{"compound": "Ta3N5", "space_group": "Cmcm", "system": "-0.5% biaxial strain in the (100) plane", "method": "CHGNet 0.3.0 (machine-learned potential)", "average volume per atom [Å3/atom]": 13.0, "experiment": "unstrained Ta3N5 (Cmcm): volume = 12.73 Å³/atom (diffraction)"}